According to rev-vdW-DF2, Sb-site Si (SiSb) (site 3 of 3) in trigonal GeBiSb$_{3}$Te$_{7}$ (space group P3m1, no. 156) (1 out of 9) has a cell length a of 4.291 Å, a lattice parameter c of 23.63 Å, a mean dopant–neighbour distance over the 6 closest atoms of 2.970 Å and an atomic volume change ΔΩ/Ω$_{0}$ of -1.537 %.
At the PBE+D3(BJ) level, I substituting for Te (site 1 of 6) in BiSb5Te6 (space group P3m1) (1 in 18) shows a cell length a of 4.351 Å, a lattice parameter c of 23.29 Å, a mean dopant–neighbour distance over the 3 closest atoms of 3.221 Å and an atomic volume change ΔΩ/Ω$_{0}$ of 1.147 %.
At the PBE level, orthorhombic Ga$_{2}$SbAs (space group Pmm2, no. 25) shows a cell length a of 4.235 Å, a unit-cell parameter b of 12.72 Å and a lattice parameter c of 5.969 Å.
According to PBE, Fe-site Co (CoFe) in monoclinic potassium iron telluride KFeTe$_{2}$ (space group C2/c, no. 15) (+3% biaxial strain in the (010) plane, 1/8 doping) has a cell length a of 8.035 Å, a unit-cell parameter b of 12.33 Å, a lattice parameter c of 6.110 Å, a mean dopant–neighbour distance over the 4 closest atoms of 2.520 Å and an atomic volume change ΔΩ/Ω$_{0}$ of -0.953 %.
According to PBE, wurtzite GaN (space group P6$_{3}$mc, no. 186) has a cell length a of 3.221 Å and a lattice parameter c of 5.247 Å. Experiment gives GaN (P63mc) a = 3.189, c = 5.185 Å (300 K).
At the PBE+D3(BJ) level, Sb substituting for Se in Janus SnSSe (space group P3m1) (under +0.75% of biaxial strain in the (0001) plane, 1 in 9) shows a cell length a of 3.782 Å, a lattice parameter c of 5.831 Å, a mean dopant–neighbour distance over the 3 closest atoms of 2.952 Å and an atomic volume change ΔΩ/Ω$_{0}$ of -0.235 %.
At the PBEsol level, Cu4NH (space group P-42m) (under +1.2% of biaxial strain in the (001) plane) shows a cell length a of 4.040 Å and a lattice parameter c of 3.910 Å.
At the PBE level, rhombohedral In$_{2}$AsSb (space group R3m, no. 160) shows a cell length a of 4.534 Å and a lattice parameter c of 44.41 Å.
At the PBE level, MgCuP (space group Pnma) shows a cell length a of 6.529 Å, a unit-cell parameter b of 3.851 Å and a lattice parameter c of 7.147 Å. Experiment gives MgCuP (Pnma) a = 6.532, b = 3.835, c = 7.17 Å (X-ray diffraction, on the paper's own axes).
At the PBEsol level, rhombohedral indium aluminum phosphide In$_{4}$AlP$_{5}$ (space group R3m, no. 160) shows a cell length a of 4.098 Å, a lattice parameter c of 50.22 Å, a ρ of 4.372 g/cm^3, a mean NN distance of 2.486 Å and a shortest interatomic distance of 2.359 Å.
At the rVV10 level, Fe2P2S3Se3 (space group Cm) shows a cell length a of 6.121 Å, a unit-cell parameter b of 10.63 Å, a lattice parameter c of 6.824 Å, a ρ of 3.974 g/cm^3, a mean NN distance of 2.209 Å and an angle β between the conventional lattice vectors a and c of 107.5 °.
According to r2SCAN, Ga-site Ge (GeGa) in tetragonal Zr-Ga compound Zr$_{2}$Ga (space group I4/mcm, no. 140) (25% Ge substitution) has a cell length a of 6.683 Å, a lattice parameter c of 5.441 Å, a mean dopant–neighbour distance over the 10 closest atoms of 2.834 Å and an atomic volume change ΔΩ/Ω$_{0}$ of -0.470 %.
According to r2SCAN, monoclinic Ge$_{3}$Si (space group Cm, no. 8) has a cell length a of 14.70 Å, a unit-cell parameter b of 3.943 Å and a lattice parameter c of 9.440 Å.
According to r2SCAN, Au-site In (InAu) in A15 AuTi$_{3}$ (1 out of 8) has a cell length a of 5.104 Å, a mean dopant–neighbour distance over the 12 closest atoms of 2.903 Å and an atomic volume change ΔΩ/Ω$_{0}$ of 1.034 %.
According to r2SCAN, triclinic GeSiN$_{2}$O (space group P1, no. 1) has a cell length a of 4.985 Å, a unit-cell parameter b of 5.362 Å and a lattice parameter c of 5.362 Å.
At the PBE+D3(BJ) level, Sb substituting for Se in NbSeTe (space group P-3m1) (1 in 8) shows a cell length a of 3.560 Å, a lattice parameter c of 12.88 Å, a mean dopant–neighbour distance over the 3 closest atoms of 2.783 Å and an atomic volume change ΔΩ/Ω$_{0}$ of 0.756 %.